DFT results

According to PBE, Co3NiB2 in Fmm2 (-0.75% uniaxial strain along [010]) has a unit-cell edge length a of 4.210 Å, a b lattice parameter of 7.007 Å, a unit cell dimension c of 7.042 Å, a theoretical density of 8.221 g cm⁻³, a mean NN distance of 2.120 Å and a d_min(Co–first shell) of 2.119 Å.

At the PBEsol level, B1 zirconium nitride shows a theoretical density of 7.409 g cm⁻³, a mean NN distance of 2.276 Å, a unit-cell edge length a of 4.552 Å and a mean bond length between the Zr site and its 6 nearest neighbours of 2.276 Å. Experimentally, it has a density of 7.3 g/cm³ (B1, X-ray) and a = 4.585 Å (fcc metal lattice, 298 K).

According to PBEsol, Cd2STe in P3m1 (+0.5% uniaxial strain along [11-20]) has a unit-cell edge length a of 4.355 Å, a unit cell dimension c of 14.26 Å, a theoretical density of 5.430 g cm⁻³, a mean NN distance of 2.624 Å, a d_min(Cd–first shell) of 2.518 Å and a longest Cd–X distance (X = first-shell neighbor) of 2.825 Å.

At the PBEsol level, BaNb3O6 in R3m (-1% uniaxial strain along [0001]) shows a theoretical band gap of 0.00 eV.

According to PBE+D3(BJ), gallium arsenide in P63/mmc (at 4 GPa) has a volume per atom of 18.1 Å3/atom. In experiments on GaAs (F-43m) at ambient pressure, the volume is 22.59 Å³/atom (diffraction).

According to PBEsol, Li2RhScO4 in P-3m1 (at 7.5 GPa) has a theoretical lowest direct band-gap energy E_dir of 1.321 eV.

According to HSE06@PBE, half-Heusler lithium zinc phosphide (+2.25% uniaxial strain along [110]) has a theoretical lowest direct band-gap energy E_dir of 2.465 eV.

At the PBE+D3(BJ) level, Zn3Se2Te in P-3m1 shows a density of states N(E) averaged over approximately EF ± 0.2 eV of 0.245 states/eV per atom, a shear modulus (VRH average) of 34.78 GPa, a Young's modulus (Voigt–Reuss–Hill average) of 89.99 GPa, a C11 of 115.9 GPa, a C12 of 52.27 GPa and a C13 of 49.15 GPa.

According to RPBE, Y3Sc4InN8 in Pm (at 6 GPa) has a theoretical lowest direct band-gap energy E_dir of 0.534 eV.

According to optB86b-vdW, CdMnPI in Cm (+2% biaxial strain in the (001) plane) has a density of states N(E) averaged over approximately EF ± 0.4 eV of 0.410 states/eV per atom and a largest on-site spin moment of 3.296 μB.

According to r²SCAN, Na3YF6 in Fm-3m has a theoretical density of 2.843 g cm⁻³, a mean NN distance of 2.321 Å, a unit-cell edge length a of 8.596 Å and a mean bond length between the Y site and its 6 nearest neighbours of 2.138 Å.

At the PBEsol level, CoB in Pnma (remark: doubtful) shows a density of states N(E) averaged over approximately EF ± 0.2 eV of 0.203 states/eV per atom.

According to PBEsol, MoSb2 in Pnnm has a density of states N(E) averaged over approximately EF ± 0.4 eV of 0.880 states/eV per atom.

At the PBEsol level, GeSiO4 in P-421m (+2.4% biaxial strain in the (100) plane, other dimensions held) shows a mean NN distance of 1.828 Å, a d_min(Si–first shell) of 1.810 Å and a longest Si–X distance (X = first-shell neighbor) of 1.876 Å.

At the PBE+D3(BJ) level, Bi2Sb2S3Te3 in Cm (+2% biaxial strain in the (010) plane) shows a theoretical band gap of 0.58 eV.

At the PBE level, TaNb3C2N2 in R-3m (-1.6% biaxial strain in the (0001) plane) shows a unit-cell edge length a of 3.099 Å, a unit cell dimension c of 31.27 Å, a theoretical density of 9.805 g cm⁻³, a mean NN distance of 2.205 Å, a d_min(N–first shell) of 2.200 Å and a longest N–X distance (X = first-shell neighbor) of 2.232 Å.

According to MACE-MPA-0 (machine-learned potential), Co3Al in P-3m1 (-1% uniaxial strain along [11-20]) has a volume per atom of 11.6 Å3/atom.

According to r²SCAN, GaAlN2 in P3m1 has a volume per atom of 10.9 Å3/atom.

At the PBEsol level, NaLiAu2Ge2 in Imm2 (+1.6% biaxial strain in the (100) plane) shows a theoretical band gap of 0.00 eV.

According to PBEsol, Cs5Sr2Bi3 in I4/mmm has a shear modulus (VRH average) of 7.59 GPa, a Young's modulus (Voigt–Reuss–Hill average) of 19.06 GPa, a C11 of 23.99 GPa, a C12 of 9.18 GPa, a C13 of 7.65 GPa and a C33 of 20.59 GPa.

At the r²SCAN level, GdMn2Sb2 in P-3m1 shows a magnetic moment per atom of 3.17 μB per atom.

At the LDA level, Zn2SeTe in P3m1 shows a lowest zone-centre optic mode frequency (negative when imaginary) of 43.69 1/cm.

According to PBE+U, Li3Fe4NbO8 in C2/m has a magnetic moment per atom of 0.00 μB per atom.

At the HSE06@PBE level, hexagonal GST-147 in P-3m1 (remark: doubtful: the step to a band edge, which was taken from another method's bands, may not hold here) shows a theoretical lowest direct band-gap energy E_dir of 0.240 eV.

At the PBEsol level, Ga4Al2P3As3 in Pm shows a formation energy from the elements of -0.40 eV per atom.

At the PBEsol level, MoGeSi in Pnma shows a theoretical band gap of 0.00 eV.

According to SCAN, WMoCo5Ir in Amm2 (remark: doubtful: it includes the strain energy of another functional's geometry) has a formation energy from the elements of -0.04 eV per atom.

According to LDA, V13Ni3 in P4/mmm has a volume per atom of 12.1 Å3/atom.

At the WC level, cubic perovskite lead titanate shows a theoretical lowest direct band-gap energy E_dir of 1.410 eV.

At the r²SCAN level, Ca2TiMnBi4 in P-4m2 (remark: doubtful) shows a density of states N(E) averaged over approximately EF ± 0.2 eV of 0.469 states/eV per atom, a spin polarisation of the electronic states near the Fermi level of -59.65 % and a largest on-site spin moment of 3.947 μB.

According to MACE-MPA-0+D3(BJ) (machine-learned potential), ScHO2 in R-3m has a formation energy from the elements of -2.79 eV per atom. Experiment gives ScHO2 (orthorhombic) a formation enthalpy of -1093.3 kJ/mol (298 K).

According to HSE06@PBE, In2GaAlN4 in Cm (+0.75% uniaxial strain along [100]) has a theoretical band gap of 1.73 eV.